Q: What does GW (G0W0@r²SCAN) give for ZrTiO4 (P-421m)?
A: The calculated minimum direct band gap is 4.074 eV.
As measured, ZrTiO4 (alloy, Pbcn) has a band gap of 3.65 eV (diffuse reflectance at room temperature).

Task: estimate the r²SCAN+rVV10 result for the (010) face of PbTiO3 (PTO) (C2/m, #12) (t_film = 3.8 Å).
Answer: calculated minimum direct band gap 3.397 eV

Q: What does HISS give for K2Pd3Se4 (Fmmm, #69)?
A: The calculated minimum direct band gap is 2.085 eV and the mh* (harmonic average over directions) is 0.936 m_0.

Q: What does HSE06+D3 give for a two-dimensional crystal of At (astatine) (Cmce, #64) (2-layer slab)?
A: The calculated minimum direct band gap is 1.683 eV.

Q: What does HSE12 give for BaTeI (Immm, #71)?
A: The calculated minimum direct band gap is 2.251 eV.

Task: estimate the HSE06 result for Ge2C (I-4m2, #119) (remark: doubtful).
Answer: calculated minimum direct band gap 0.483 eV

Q: What does r²SCAN+rVV10 give for Cu2Bi2O2SSe (P4mm)?
A: The calculated minimum direct band gap is 0.831 eV.
In the lab, BiCuOS0.5Se0.5 (alloy, P4/nmm) shows a band gap of 0.89 eV (infrared diffuse reflectance).

Q: What does HSE06 give for the (010) face of Ba3MoO6 (C2/m, #12) (t_film = 12.1 Å) (remark: doubtful: the cells may differ in a second way, such as a distortion that only some of them made, so their differences needn't come from the stated change)?
A: The calculated minimum direct band gap is 3.895 eV.

Q: What does HSE06 give for the (100) surface of NaAlI4 (I-4) (7.1 Å film)?
A: The calculated minimum direct band gap is 5.136 eV.

Task: estimate the HSE06 result for the (010) face of LaO2 (C2/m, #12) (t_film = 4.1 Å).
Answer: calculated minimum direct band gap 4.140 eV

Task: estimate the HISS result for Cd3Zn2Se2Te3 (R3m).
Answer: calculated minimum direct band gap 1.517 eV

Task: estimate the HSE06 result for the (001) surface of K2Pd3Te4 (Fmmm) (13.5 Å film).
Answer: calculated minimum direct band gap 1.148 eV

Q: What does HSEsol give for the (110) face of ordered Bi2S1.5Se1.5 (Pmc21, #26) (t_film = 7.8 Å)?
A: The calculated minimum direct band gap is 1.704 eV.

Q: What does HSE06 give for the (010) face of Cd2HgZn2S5 (Cm, #8) (t_film = 6.0 Å)?
A: The calculated minimum direct band gap is 2.669 eV.

Task: estimate the HSE06 result for a (100)-oriented film of Al2BP3 (ca. 7 Å thick, in the ordered crystal's own setting, outermost P sites occupied by N).
Answer: calculated minimum direct band gap 1.570 eV

Q: What does HSE12s give for GaSb (gallium antimonide) (R-3m, #166)?
A: The calculated minimum direct band gap is 0.799 eV.
As measured, GaSb (F-43m) has a band gap of 0.67 eV (298 K).

Task: estimate the HSE06 result for the (100) surface of Cs2AgBiCl6 (I4/m) (7.5 Å film).
Answer: calculated minimum direct band gap 3.694 eV

Q: What does HSE06+D3(BJ) give for a two-dimensional crystal of SnHgSe2 (R3m, #160) (2-layer slab)?
A: The calculated minimum direct band gap is 0.321 eV.

Task: estimate the PBEsol result for the (11-20) face of Mg2HgZn2Se5 (R3m, #160) (t_film = 4.1 Å).
Answer: calculated minimum direct band gap 2.239 eV

Q: What does PBE0@PBE give for Ga3AlAs4 (P3m1)?
A: The calculated minimum direct band gap is 2.091 eV.
Measurements on Ga0.75Al0.25As (alloy, F-43m) find a band gap of 1.81 eV (film, 300 K, direct, reflectivity).

Q: What does N12-SX give for a two-dimensional crystal of InSbSe3 (P3m1, #156) (2-layer slab)?
A: The calculated minimum direct band gap is 1.255 eV.
In experiments on bulk InSbSe3 (Pnma), the band gap is 0.92 eV (optical measurement).

Task: estimate the r²SCAN+rVV10 result for the (010) face of Cd4ZnS4Te (Imm2, #44) (t_film = 8.3 Å).
Answer: calculated minimum direct band gap 1.293 eV

Q: What does HSE06 give for the (111) face of Cs2ThCl6 (Fm-3m, #225) (t_film = 12.3 Å)?
A: The calculated minimum direct band gap is 6.676 eV.

Task: estimate the r²SCAN+rVV10 result for a two-dimensional crystal of HfSnSSe3 (Pm, #6) (2-layer slab) (remark: doubtful: the gap is so narrow that the bands may be crossed or inverted).
Answer: calculated minimum direct band gap 0.919 eV